Compound  Space group  Case  Method  Result  expt.
LiCa2NTe  P4/mmm  -  PBEsol+D3  volume 19.5 Å³/atom  -
tetragonal Hf3C2N  I4/mmm  -  SevenNet-l3i5 (machine-learned potential)  elastic constant C44 142.8 GPa; Poisson's ratio (Hill average) 0.246; longitudinal speed of sound in a polycrystal 5.992 km/s; transverse speed of sound in a polycrystal 3.478 km/s; elastic Debye temperature 497.5 K  -
rhombohedral silver aluminium sulfide (AgAlS2)  R-3m  uniaxial strain ∥ [1-100]: -1.2%  DFT (r2SCAN)  lowest optical phonon at the zone centre (negative if imaginary) 67.47 cm⁻¹  -
cubic potassium fluoride (KF)  Fm-3m  (111) biaxial strain, ε = -0.8%  PBEsol+D3(BJ)  volume 17.7 Å³/atom  unstrained KF (Fm-3m): volume = 19.11 Å³/atom (diffraction)
hexagonal VTaCN  P63mc  -  DFT (PBEsol)  elastic constant C33 612.4 GPa; elastic constant C44 162.5 GPa; Poisson's ratio (Hill average) 0.252; longitudinal speed of sound in a polycrystal 7.176 km/s; transverse speed of sound in a polycrystal 4.132 km/s; elastic Debye temperature 636.2 K  -
8H-SiC  P63mc  +0.5% biaxial strain in the (0001) plane  hybrid DFT (HSE06)  theoretical band gap 2.67 eV  unstrained SiC (8H, P63mc): band gap = 2.86 eV (indirect, exciton gap)
tetragonal Zn2CuMo  P4/mmm  -  DFT (LDA)  density of states within about 0.2 eV of the Fermi level 0.307 states/eV per atom; mean Fermi velocity 7.715 10⁵ m/s  -
monoclinic In2ScAlN4  C2/m  -  DFT (r2SCAN)  density 6.594 g/cm³; mean distance to the nearest neighbour 2.176 Å; lattice constant a 10.49 Å; lattice constant b 3.171 Å; lattice constant c 5.497 Å; β of the conventional cell 100.1 °  -
Hf2CrN3  Immm  -  r2SCAN+rVV10  density of states within about 0.2 eV of the Fermi level 0.243 states/eV per atom; spin polarisation near the Fermi level -10.79 %; largest spin moment on one atom 2.679 μB  -
monoclinic K3Cs3BrCl2I3  Cm  -  DFT (r2SCAN)  static permittivity 5.3  -
triclinic SiAsS  P-1  uniaxial strain ∥ [100]: +2.4%  DD-r2SCANH  theoretical band gap 2.21 eV  -
Rh3Ir  Pm-3m  +3% uniaxial strain along [001], other dimensions held  GAM  density of states within about 0.2 eV of the Fermi level 1.568 states/eV per atom; mean Fermi velocity 4.196 10⁵ m/s; energy relative to the unstrained cell 13.28 meV/atom; uniaxial stress, positive in tension 10.83 GPa  -